Calculated properties

Q: What does SevenNet-0 (machine-learned potential) give for HfWVC₂ (R3m, No. 160) (remark: without LO-TO splitting)?
A: The highest-frequency Γ mode without LO–TO splitting is 646 1/cm.

Task: estimate the GW (G₀W₀@PBE) result for LiF (at 12 GPa).
Answer: computed Eg (direct) 15.16 eV
In the lab, LiF (Fm-3m) at ambient pressure shows a band gap of 13.6 eV (direct).

Task: estimate the DFT-PBEsol result for B₄PN₃ (Cm, No. 8).
Answer: volume per atom 7.3 Å3/atom

Task: estimate the DFT (LDA) result for Zn₄Te₃O (P4̄3m, No. 215) (remark: doubtful).
Answer: DOS near EF (about ±0.4 eV) 0.161 states/eV per atom

Q: What does DFT-PBEsol give for K₄H₃F (Pm3̄m, No. 221)?
A: The heat of formation is -0.85 eV per atom.

Task: estimate the DFT-PBEsol result for In3P2As (P3m1) (remark: without LO-TO splitting).
Answer: highest-frequency Γ mode without LO–TO splitting 321 1/cm

Task: estimate the DFT-PBEsol result for Sc₆InSnC₂ (Fm3̄m, No. 225).
Answer: heat of formation -0.81 eV per atom

Task: estimate the DFT-PBEsol result for L12 TiPd3 (Pm-3m) (-0.8% uniaxial strain along [001]) (remark: doubtful).
Answer: DOS near EF (about ±0.2 eV) 0.321 states/eV per atom

Q: What does DFT-PBE give for δ′-NbN (P6₃/mmc, No. 194)?
A: The volume per atom is 10.8 Å3/atom.
When it is measured, the volume is 10.55 Å³/atom (diffraction).

Q: What does DFT-PBEsol give for bcc Ba (+2.4% uniaxial strain along [111])?
A: The volume per atom is 59.4 Å3/atom.
As measured, unstrained Ba (Im-3m) has a volume of 62.50 Å³/atom (5 K, diffraction).

Task: estimate the PET-OMat-S (machine-learned potential) result for YCdGe (P6₃/mmc, No. 194) (remark: without LO-TO splitting).
Answer: highest-frequency Γ mode without LO–TO splitting 186 1/cm

Task: estimate the DFT-PBEsol result for ZrWC (P3m1, No. 156).
Answer: elastic stiffness coefficient c13 136.5 GPa, elastic stiffness coefficient c33 423.7 GPa, elastic stiffness coefficient c44 56.27 GPa, intraband plasma frequency ωp (isotropic average) 1.753 eV, ab-plane unscreened plasma frequency 1.758 eV and c-axis Drude plasma frequency 1.745 eV

Q: What does DFT-PBEsol give for CaCdC₂O₆ (R3̄, No. 148)?
A: The largest normal-mode wavenumber at the simulation cell's Brillouin-zone center is 1409 1/cm and the formation energy referenced to the R3̄c phases of CaCO₃ and CdCO₃ is -0.702 meV/atom.

Task: estimate the DFT-PBEsol result for Mo (at 5 GPa).
Answer: volume per atom 15.0 Å3/atom
Experimentally, Mo (Im-3m) at ambient pressure has a volume of 15.59 Å³/atom (diffraction).

Q: What does DFT-PBEsol give for TaTiC₂ (P4/nmm, No. 129) (2 + 2 superlattice)?
A: The DOS near EF (about ±0.4 eV) is 0.264 states/eV per atom.

Q: What does DFT-PBEsol give for TaNbN (P3m1, No. 156)?
A: The Debye temperature from elastic constants is 464.4 K.